Computed values

We ran DFT-PBE on W2MoO9 (#164) (+1.6% [0001] uniaxial strain, lateral dimensions fixed) (remark: doubtful: the gap is so narrow that the bands may be inverted) and found that its average electron effective mass is 0.21 mₑ.
When Ge5Si9 (#8) (applied [001]–[010] shear of +1.2%) is calculated with DFT-PBE, the average electron effective mass is 0.26 mₑ.
When GaN (under biaxial strain of -1% in the (0001) plane) is calculated with PET-MAD-S 1.6 (machine-learned potential), the strain energy Es is 3.200 meV/atom and the average in-plane stress (tensile positive) is -4.500 GPa.
When SnHfSi2O8 (Pmmm) is calculated with r²SCAN+rVV10, the average electron effective mass is 0.51 mₑ.
When Ni4AgCuSn2 (R-3m) (-1.6% biaxial strain in the (0001) plane) is calculated with DFT-PBE, the cell length a is 4.232 Å, the c lattice constant is 21.52 Å, the density ρ is 9.602 g cm⁻³, the average distance from each atom to its closest neighbor is 2.574 Å, the shortest Sn–neighbor distance in the first coordination shell is 2.563 Å and the maximum distance from Sn to its first-shell neighbors is 3.039 Å.
When WMoTe4 (P-6m2) (-2.25% biaxial strain in the (0001) plane, other dimensions held) is calculated with optB88-vdW, the harmonic average of the effective mass of holes over crystal directions is 0.597 mₑ.
When SnSi2 (#164) is calculated with GFN1-xTB (tight binding), the atomic volume is 25 Å³ per atom.
We ran MACE-MPA-0 (machine-learned potential) on 4H-SiC (P63mc) (+2.4% uniaxial strain along [1-100], other dimensions held) and found that its lowest zone-center optical phonon frequency (negative if imaginary) is 186.7 1/cm.
In experiments on unstrained SrTiO3 (cubic perovskite, Pm-3m), the smallest direct gap is 3.77 eV (single crystal, 300 K, spectroscopic ellipsometry). We ran DFT-PBEsol on SrTiO3 (Amm2) (+2% biaxial strain in the (010) plane, other dimensions held) and found that its theoretical minimum direct energy gap is 2.351 eV.
When Mg2Si (Fm-3m) is measured, the shear modulus is 47.6 GPa (single crystal, isotropic average of measured single-crystal elastic constants), the Young's modulus is 120 GPa (antifluorite), the C11 is 121 GPa, the C12 is 22 GPa (single crystal, 298 K, adiabatic), the C44 is 46 GPa and the Poisson's ratio is 0.18. When Mg2Si (#225) is calculated with DFT-PBEsol, the G_Hill is 46.33 GPa, the Hill-averaged Young's modulus is 109.2 GPa, the second-order elastic constant C11 is 119.2 GPa, the second-order elastic constant C12 is 25.25 GPa, the second-order elastic constant C44 is 45.91 GPa and the ν_VRH is 0.178.
When RuAl2 (#139) (10 GPa) is calculated with DFT-PBE, the atomic volume is 13 Å³ per atom.
When Bi6Te5Se (#156) is calculated with PBE+D3(BJ), the atomic volume is 33 Å³ per atom.
We ran DFT-HSE06 on a 2D form of PbCdBr4 and found that its valence band maximum below the vacuum level is 7.3 eV.
We ran DFT (LDA) on Li2AgIn (#225) and found that its second-order elastic constant C44 is 53.59 GPa and its ν_VRH is 0.283.
When Mg2TiSiO6 (R3) is calculated with r²SCAN+rVV10, the average electron effective mass is 2.45 mₑ.
Measurements on ZrO2 (ZrO2 type, 7-coordinated, P21/c) find a bulk modulus of 210 GPa. We ran rigid-ion Morse (force field) on rutile-type ZrO2 (#136) and found that its bulk elastic modulus is 264 GPa.
We ran PBE0@PBE on ordered AlAs0.5Sb0.5 (#160) (under biaxial strain of +1.6% in the (10-10) plane) and found that its theoretical bandgap is 1.5 eV.
When Ga2InP2As (#44) (uniaxially strained by -1.6% along [100]) is calculated with DFT-PBEsol, the theoretical bandgap is 0.6 eV.
When a sheet of PbO is calculated with DFT-HSE06, the theoretical minimum direct energy gap is 3.362 eV.
Measurements on Ni2Si (anti-PbCl2 type, low-temperature form, Pnma) find a formation enthalpy of -132 kJ/mol (298 K). We ran DFT-PBEsol on Ni2Si (Fm-3m) and found that its heat of formation is -0.4 eV atom⁻¹.
We ran PET-MAD-S 1.6 (machine-learned potential) on Zr2Si6C5Ge3 (#156) and found that its atomic volume is 15 Å³ per atom.
We ran PET-OMat-S (machine-learned potential) on IrPtNiAl3 (#99) and found that its lowest zone-center optical phonon frequency (negative if imaginary) is 63.69 1/cm.
We ran DFT-PBE on Ge3SSeTe (Imm2) and found that its heat of formation is -0.2 eV atom⁻¹.
In experiments on unstrained CuC5N3H4S (P21), the volume is 12.08 Å³/atom (293 K, diffraction). We ran PBE+D3(BJ) on CuC5N3H4S (#4) (under biaxial strain of +0.5% in the (001) plane) and found that its atomic volume is 11 Å³ per atom.